TASK gives CaCO₃ (C2/m) a calculated lowest direct bandgap of 6.328 eV.
HSE06@PBE predicts that CaI₂ (P4₂/mnm) has a calculated lowest direct bandgap of 4.586 eV.
GW (G0W0 from HSE06) predicts that Cu2ZnSnS3Se (P1) (+2% uniaxial strain along [010]) has a calculated lowest direct bandgap of 0.988 eV.
In the lab, HfO2 (monoclinic, P21/c) shows a smallest direct gap of 5.61 eV (powder, 300 K, diffuse reflectance). DSH gives ferroelectric orthorhombic HfO₂ a calculated lowest direct bandgap of 7.178 eV.